Calculated properties

## hexagonal-diamond Ge (P63/mmc), -2% uniaxial strain along [1-100]
LDA results
mean atomic volume: 22.5 A^3/atom
experiment: unstrained Ge (Fd-3m): volume 22.64 Å³/atom (298 K, diffraction)